Computed values

PBE+U predicts that LiMn3F7 (C2/c) has a net magnetic moment μ of 0.00 μB/atom. TPSS predicts that TlYCdN2 (Pmm2) has a mean density of states in a window of roughly ±0.2 eV centred on EF of 0.043 states/eV per atom. Vashishta (force field) gives high quartz (SiO2) (uniaxial strain ε = -1.2% along [1-100]) an energy difference ΔE with respect to the unstrained lattice of 0.412 meV atom⁻¹ and a stress along the uniaxial loading direction (positive for tension) of -0.825 GPa. HSE06@PBE gives BaSrZr2O6 (Amm2) (Amm2 symmetry before relaxation) a calculated minimum direct band gap of 5.419 eV. WC gives Pb5C4Ge (Imm2) (remark: doubtful: it includes the strain energy of another functional's geometry) an enthalpy of formation of 1.28 eV/atom. PBE predicts that Sn2SSe (R-3m) (R-3m ordered phase, 38% dissimilar pairs) has a volume per atom of 26.7 Å^3/atom. PBE predicts that SrBiCuS3 (Cmcm) has an enthalpy of formation of -0.91 eV/atom. PBEsol gives fcc Co a second-order elastic constant C12 of 195.8 GPa, a second-order elastic constant C44 of 162.9 GPa and a largest local spin magnetic moment μ_spin of 1.631 μ_B. As measured, Co (Fm-3m) has a C12 of 160 GPa (298 K) and a C44 of 92 GPa (298 K). As measured, Co (cubic close-packed (fcc), nanocrystalline, Fm-3m) has an ordered moment of 1.8 μB (film, 21.6 nm, for Co, 300 K, SQUID magnetometry). rev-vdW-DF2 predicts that SnPtSe4 (P2/c) (uniaxial strain ε = -0.8% along [010]) has a d_max from Sn to its first coordination shell of 2.757 angstrom and a mean transverse strain ε_trans of 0.702 %. LDA predicts that Ca2TiRuO6 (P4/mmm) (remark: without LO-TO splitting) has a maximum zone-center phonon frequency (no LO-TO splitting) of 857 cm^-1. LDA gives Pb2SnSeTe2 (P-3m1) a calculated energy band gap of 0.33 eV. RPBE predicts that a sheet of CdF2 (+3.2% uniaxial strain along a shortest lattice vector) (remark: doubtful) has a hole eff. mass (directional harmonic avg.) of 3.889 m₀.